Calculated properties

| Crystal | Space group | experiment | Method | Remark | Result |
|---|---|---|---|---|---|
| monoclinic ZrO(SeO3) | P2_1/m, No. 11 | - | hybrid DFT (HSE06) | - | theoretical Eg (direct) 5.39 eV |
| tetragonal Cs2PdSe16 | P-4b2, No. 117 | - | hybrid DFT (HSE06) | - | theoretical Eg (direct) 1.81 eV |
| trigonal AlSi3C3N | P3m1, No. 156 | - | PBE0 | - | theoretical Eg (direct) 5.60 eV; theoretical density 3.25 g/cm³; energy above the convex hull of competing phases 27 meV per atom |
| orthorhombic lanthanum metaborate | Pca2_1, No. 29 | LaB3O6 (C2/c): density = 4.219 g/cm³ (single crystal, calculated from X-ray cell) | hybrid DFT (HSE06) | - | theoretical Eg (direct) 7.36 eV; theoretical density 4.98 g/cm³; energy above the convex hull of competing phases 11 meV per atom |
| triclinic (NO2)W2F13 | P-1, No. 2 | - | hybrid DFT (HSE06) | - | theoretical Eg (direct) 6.06 eV |
| NbON | Pca21 | NbON (P21/c): optical gap = 2.1 eV (at an unstated temperature, on a film) | hybrid DFT (HSE06) | - | theoretical Eg (direct) 2.32 eV; theoretical energy gap including spin-orbit interaction 2.32 eV |
| 2H-LiNbS2 | P63/mmc | - | hybrid DFT (HSE06) | - | theoretical Eg (direct) 1.97 eV |
| hexagonal Ca3FeN3 | P6_3/m, No. 176 | - | hybrid DFT (HSE06) | - | theoretical Eg (direct) 0.46 eV |
| orthorhombic Sb2Se2S | Pnma, No. 62 | Sb2Se2S (alloy, Pnma): band gap = 1.25 eV (nanostructure, optical absorption) | hybrid DFT (HSE06) | - | theoretical Eg (direct) 1.71 eV |
| monoclinic V2W3O14 | P2_1/c, No. 14 | - | r2SCAN+U | - | theoretical Eg (direct) 1.95 eV |
| ZnGaNOF6 | Pnma | - | hybrid DFT (HSE06) | - | theoretical Eg (direct) 4.26 eV |
| hexagonal BiTa3Se6 | P6_3/mcm, No. 193 | - | hybrid DFT (HSE06) | - | theoretical Eg (direct) 0.46 eV; theoretical density 8.73 g/cm³; energy above the convex hull of competing phases 51 meV per atom |
| rhombohedral yttrium orthoscandate | R-3, No. 148 | YScO3 (perovskite, Pnma): density = 4.931 g/cm³ (from unit-cell volume) | HSE06+D3 | - | theoretical Eg (direct) 6.42 eV; theoretical density 4.77 g/cm³; energy above the convex hull of competing phases 58 meV per atom |
| hexagonal LiSm3SnS7 | P6_3, No. 173 | - | hybrid DFT (HSE06) | 4f levels left out | theoretical Eg (direct) 3.08 eV |
| triclinic BaB3N3F2 | P-1, No. 2 | - | hybrid DFT (HSE06) | - | theoretical Eg (direct) 5.91 eV; theoretical energy gap including spin-orbit interaction 5.72 eV |
| cubic CsPaO3 | Pm-3m, No. 221 | - | hybrid DFT (HSE06) | - | theoretical Eg (direct) 4.93 eV |
| rhombohedral CsDyS2 | R-3m, No. 166 | - | hybrid DFT (HSE06) | 4f levels left out | theoretical Eg (direct) 3.62 eV |
| orthorhombic MnGeO4 | Cmmm, No. 65 | - | hybrid DFT (HSE06) | - | theoretical Eg (direct) 2.68 eV; theoretical energy gap including spin-orbit interaction 2.35 eV; theoretical density 5.76 g/cm³; energy above the convex hull of competing phases 1 meV per atom |
| orthorhombic K2ZnTe2 | Ibam, No. 72 | band gap = 3.0 eV (powder, optical) | DFT (r2SCAN) | - | theoretical Eg (direct) 2.56 eV |
| rhombohedral Cs4BeSb2 | R-3m, No. 166 | - | hybrid DFT (HSE06) | - | theoretical Eg (direct) 1.92 eV; theoretical energy gap including spin-orbit interaction 1.68 eV |
| orthorhombic indium orthovanadate | Cmcm, No. 63 | - | hybrid DFT (HSE06) | - | theoretical Eg (direct) 4.70 eV |
| monoclinic Li4Ni3Ti2O9 | C2/m, No. 12 | - | hybrid DFT (HSE06) | - | theoretical Eg (direct) 3.78 eV |
| Y2AlTeSeBr3Cl2 | C2 | - | hybrid DFT (HSE06) | - | theoretical Eg (direct) 3.64 eV |
| tetragonal La2P3N7 | P-42_1m, No. 113 | - | hybrid DFT (HSE06) | - | theoretical Eg (direct) 4.47 eV |
| rhombohedral BaMgNi2O6 | R-3, No. 148 | - | hybrid DFT (HSE06) | - | theoretical Eg (direct) 3.25 eV |
| orthorhombic ScTi4Ni4CuGe5 | Imm2, No. 44 | - | hybrid DFT (HSE06) | - | theoretical Eg (direct) 0.46 eV; theoretical density 6.55 g/cm³; energy above the convex hull of competing phases 55 meV per atom |
| wurtzite CdSe | P63mc | band gap = 1.7 eV (300 K) | hybrid DFT (HSE06) | - | theoretical Eg (direct) 1.54 eV |
| rhombohedral LaAgO2 | R-3m, No. 166 | - | hybrid DFT (HSE06) | - | theoretical Eg (direct) 4.28 eV |
| orthorhombic Sc2TeS2 | Immm, No. 71 | - | hybrid DFT (HSE06) | - | theoretical Eg (direct) 2.07 eV |
| monoclinic Ag2MgGeTe4 | Pc, No. 7 | - | hybrid DFT (HSE06) | - | theoretical Eg (direct) 1.29 eV; theoretical density 5.32 g/cm³; energy above the convex hull of competing phases -5 meV per atom |
| PF3 | Pa-3 | - | HSE06+D3 | - | theoretical Eg (direct) 7.36 eV; theoretical density 2.05 g/cm³; energy above the convex hull of competing phases 30 meV per atom |
| trigonal K2OsF6 | P-3m1, No. 164 | - | hybrid DFT (HSE06) | - | theoretical Eg (direct) 2.30 eV |